| Crystal | Space group | Case | measured | Functional | Remark | Result |
|---|---|---|---|---|---|---|
| TiMoC | P3m1 | C-site B (B_C), 1 out of 9 | - | MACE-MPA-0 (machine-learned potential) | - | substitution energy 0.63 eV |
| AsPTe3 | C2/m | 2D sheet, 2 layers thick | - | r2SCAN+D3(BJ) | - | electron affinity χ 4.11 eV |
| HfTi3N2 | Amm2 | (010) surface, 10.4 Å film | - | PBEsol | - | mean NN distance 2.064 Å; slab thickness between the outermost nuclei 9.457 Å; shortest nearest-neighbor distance 1.994 Å |
| BiVC2 | P3m1 | 2D sheet, 1 layer thick | - | vdW-DF-cx | doubtful: it includes the strain energy of another functional's geometry | formation energy from the elements 0.86 eV/atom |
| zinc-blende Si0.5Ge0.5 | F-43m | neutral Si antisite on the Ge site (Si_Ge), Ge-rich environment, 54 atoms per supercell | - | r²SCAN | - | E_f -0.09 eV |
| ordered In0.25Ga0.75Te0.25Se0.75 | P3m1 | Te-site Br (Br_Te), (0001) biaxial strain ε_∥ = -0.75% (ordered-cell indexing), 1 of 4 sublattice sites | - | PBE+D3(BJ) | doubtful | substitution energy -0.11 eV |
| ZnSc2O4 | R3m | - | - | PBEsol | doubtful | hole eff. mass (directional harmonic avg.) 2.442 mₑ |
| ordered HfSe0.75Te1.25 | P3m1 | - | - | vdW-DF-cx | - | DOS within ~0.4 eV of E_F 0.241 states/eV per atom |
| NiAs-type chromium antimonide | P63/mmc | - | - | PBE | - | net spin moment 1.38 μ_B/atom |
| δ′-dititanium nitride | I41/amd | (001) slab, 11.1 Å thick | - | LDA | - | workfunction 3.75 eV |
| vanadium nitride | P63/mmc | (10-10) slab, 9.5 Å thick | - | PBE | - | mean NN distance 2.021 Å; slab thickness between the outermost nuclei 8.385 Å; shortest nearest-neighbor distance 1.973 Å |
| TlTi5Se8 | C2/m | neutral interstitial Tl (Tl_i), supercell of 28 atoms | - | r²SCAN | - | DOS within ~0.4 eV of E_F 0.615 states/eV per atom |
| BiSb3S3Te3 | - | neutral S vacancy (next to 2 Bi and 1 Sb) in a sheet, 20-atom cell | - | HSE06@PBE | doubtful | electron affinity χ 4.17 eV |
| InAl2Sb3 | P3m1 | (11-20) slab, 4.4 Å thick | - | LDA | - | mean NN distance 2.623 Å; slab thickness between the outermost nuclei 3.023 Å; shortest nearest-neighbor distance 2.591 Å |
| Sr2LaRuO6 | R-3 | neutral La-on-Sr antisite, 30-atom cell | - | PBE | not the ground state | computed largest eigenvalue gap in the neighborhood of the Fermi level 1.605 eV; computed energy gap between occupied and unoccupied states 0.000 eV |
| ScSbSe2Te | R3m | 2D sheet, 1 layer thick | - | r²SCAN | doubtful | ionisation energy 4.75 eV |
| ordered Cd0.75Hg0.25Te | P-43m | - | - | PBE+D3 | - | bulk modulus B 40 GPa |
| α-Bi2Pd | C2/m | (010) surface, 4.3 Å film | - | PBE | - | workfunction 3.96 eV |
| TiNiSi2 | P4/mmm | - | - | LDA | - | DOS within ~0.4 eV of E_F 0.529 states/eV per atom |
| HfTi2Nb3C5N | Cm | - | - | MACE-MPA-0 (machine-learned potential) | - | formation energy from the elements -0.88 eV/atom |
| titanium monoselenide | Pnma | (100) slab, 9.6 Å thick | - | PBEsol | doubtful: the cells may differ in a second way, such as a distortion that only some of them made, so their differences needn't come from the stated change | mean NN distance 2.490 Å; slab thickness between the outermost nuclei 9.817 Å; shortest nearest-neighbor distance 2.452 Å |
| ZnTe | F-43m | (110) surface, 15.3 Å film | ZnTe (F-43m): electron affinity 3.5 eV (approximate value) | PBE | - | electron affinity χ 3.67 eV |
| HfReSi | P31m | neutral Hf vacancy, 27-atom cell | - | rSCAN | - | DOS within ~0.4 eV of E_F 0.474 states/eV per atom |
| SrCa5 | C2/m | (100) slab, 13.0 Å thick | - | r²SCAN | doubtful: it includes the strain energy of another functional's geometry | surface energy σ 0.48 J/m2 |
| ordered In0.75Al0.25N | P3m1 | N-site O (O_N) (site 4 of 4), 1 out of 16 | - | LDA | - | a-axis lattice constant 3.391 Å; unit-cell parameter c 11.14 Å; average of the 4 shortest interatomic distances from the doping site 2.161 Å; volume change per atom 0.613 % |
| ordered Ga0.5Al0.5P0.5Sb0.5 | R3m | P-site C (C_P), 1 out of 7 | - | PBEsol | - | substitution energy 2.38 eV |
| Nb4C2PS | P-6m2 | O substituting for C, under +2.4% of biaxial strain in the (0001) plane, 1 in 8 | - | r²SCAN | - | DOS within ~0.4 eV of E_F 0.407 states/eV per atom |
| zinc-blende ZnS | F-43m | (110) surface, 15.4 Å film | electron affinity 3.8 eV ((110) face, photoemission ionisation energy minus band gap) | HSE06@PBE | - | electron affinity χ 3.39 eV |
| ordered Hf0.5Zr0.5N | I41/amd | - | - | PBE | - | DOS within ~0.2 eV of E_F 0.301 states/eV per atom |
| Co | Fm-3m | (111) surface, 8.0 Å film | Co (Fm-3m): mean surface energy 2.282 J/m² (high temperature, near melting point) | PBE | doubtful: it includes the strain energy of another functional's geometry | surface energy σ 2.06 J/m2 |
| ordered In0.25Ga0.25Al0.5P0.75As0.25 | Pmm2 | - | - | PBE+D4 | - | volume per atom 22.2 Å3/atom |
| ZrSnS2Se2 | P3m1 | Sn-site Nb (Nb_Sn), 1 out of 4 | - | PBE+D3(BJ) | - | a-axis lattice constant 3.714 Å; unit-cell parameter c 11.74 Å; average of the 6 shortest interatomic distances from the doping site 2.553 Å; volume change per atom -0.250 % |